First-principles data

compound; space group; case; functional; result; experiment
hexagonal PdTe; -; -; DFT-r2SCAN; V/N 21.7 Å³/atom; volume 21.17 Å³/atom (diffraction)
SrV₂O₆; #60; -; DFT-r2SCAN; net magnetic moment μ 0.00 μ_B/atom; -
HfMo₇; #12; dilute Cu solute; DFT-r2SCAN; "enthalpy of solution of Cu 1.26 eV; E_sol(Cu) at the solubility limit 1.33 eV; relaxation volume of the Cu solute -6.9 Å^3; change in heat of solution ΔH_sol on going from the elemental reference to saturation 0.07 eV"; -
FrTh₂As₃; #194; -; r2SCAN+rVV10; net magnetic moment μ 0.00 μ_B/atom; -
La₂Cu₂Te₃Se; #4; -; DFT-HSE06; "calculated smallest direct gap 1.12 eV; calculated SOC-corrected band gap 0.89 eV"; -
SrCaCdF₆; #174; -; DFT-r2SCAN; "volumetric mass density 5.14 g/cm³; ΔE vs. competing phases 52 meV atom⁻¹; atomisation energy per atom 4.73 eV per atom"; -
NaSrBO₃; #14; -; DFT-HSE06; "calculated smallest direct gap 5.68 eV; calculated SOC-corrected band gap 5.68 eV"; -
Sr₂GaNbO₆; #87; -; DFT-HSE06; calculated band gap 4.96 eV; band gap 3.8 eV (powder, diffuse reflectance)
Ba₅P₃; #166; spin polarization neglected; r2SCAN+rVV10; ΔHf -1.02 eV per atom; -
RbGa₄O(OH)₃F₈; #1; spin polarization neglected; DFT-r2SCAN; "volumetric mass density 3.70 g/cm³; atomisation energy per atom 4.20 eV per atom"; -
Na₂PdPtIn; #156; -; r2SCAN+rVV10; "shear elastic modulus 19 GPa; elastic modulus 52 GPa"; -
KBa2SbS5; I4/mcm; -; r2SCAN+rVV10; "shear elastic modulus 19 GPa; elastic modulus 48 GPa"; -
Ti₂FeCo₃GaGe; #67; -; DFT-r2SCAN; net magnetic moment μ 0.00 μ_B/atom; -
CdGa₂O₄ spinel; -; point defect Hᵢ; derived from HSE06, and from a hydrogen-like model (on r2SCAN's band mass), and from the study of a defect (r2SCAN, against HSE06's band edges); E_form(H⁺) at the H donor level 1.97 eV; -
Ti₃Cu₂C₂; #166; -; DFT-r2SCAN; "volumetric mass density 5.75 g/cm³; ΔE vs. competing phases 102 meV atom⁻¹; atomisation energy per atom 5.85 eV per atom; electronic DOS g(EF) 0.36 per eV per atom"; -
NaBa2OsO6; Fm-3m; -; DFT-r2SCAN; "largest atomic magnetic moment 0.45 μ_B; saturation magnetization 0.08 T; E(lowest non-FM order) − E(FM) 11 meV per magnetic atom"; saturation moment per atom 0.02 μB (double perovskite)